First-principles data

manganese(II) titanate (Pnma) by GW (G0W0@HSE06) (remark: not the ground state) -> calculated VBM–CBM gap 3.03 eV
TiZrK<sub>2</sub>O<sub>6</sub> (Cm), ε_[100] = -0.8%, uniaxial by DD-r2SCANH -> calculated VBM–CBM gap 4.90 eV
ReMo<sub>2</sub>SSe<sub>5</sub> (Cm), under 2 GPa pressure by OFR2 -> density of states within about 0.2 eV of the Fermi energy 0.487 states/eV per atom
Al<sub>4</sub>Ag<sub>5</sub> (Immm), (010)-plane biaxial strain: +2.4% by rMS-RPBEl -> density of states within about 0.2 eV of the Fermi energy 0.347 states/eV per atom
Mg2Pt4B (Cmmm), at 12 GPa by WC -> calculated VBM–CBM gap 0.00 eV
SnZnMn<sub>6</sub> (P-6m2) by AM05 (remark: not the ground state) -> total magnetic moment per atom 0.82 μB per atom
nickel trifluoride (Pm-3m) by GGA-PBEsol (remark: doubtful) -> total magnetic moment per atom 0.12 μB per atom
AuNiSr<sub>2</sub> (P6<sub>3</sub>/mmc) by r²SCAN -> C<sub>33</sub> 33.33 GPa, C<sub>44</sub> 5.31 GPa, Hill-averaged Poisson ratio 0.336, isotropic aggregate V<sub>P</sub> 2.755 km/s, polycrystalline shear wave velocity 1.370 km/s, Debye temperature Θ<sub>D</sub> from the average sound velocity 143.5 K
Sn<sub>4</sub>Se<sub>3</sub>Te, freestanding sheet, in the unit cell of Ge<sub>4</sub>Se<sub>3</sub>Te by HSEsol (remark: doubtful: the cells may differ in a second way, such as a distortion that only some of them made, so their differences needn't come from the stated change) -> calculated VBM–CBM gap 0.53 eV
Co<sub>5</sub>Rh<sub>3</sub> (I-4m2) by GGA-PBEsol -> V/N 11.7 Å³ per atom
1T-palladium diselenide by r2SCAN+D3(BJ) -> V/N 19.7 Å³ per atom; vs measured: PdSe2 (Pbca): volume = 21.20 Å³/atom (diffraction)
ZrHfAg<sub>2</sub>Y<sub>2</sub>S<sub>8</sub> (C2/m) by HSE -> density ρ 4.628 g/cm3, nearest-neighbor distance averaged over all atoms 2.569 angstrom, length of lattice vector a 13.36 angstrom, lattice constant b 7.900 angstrom, c-axis length 7.580 angstrom, cell angle beta (conventional cell) 124.4 °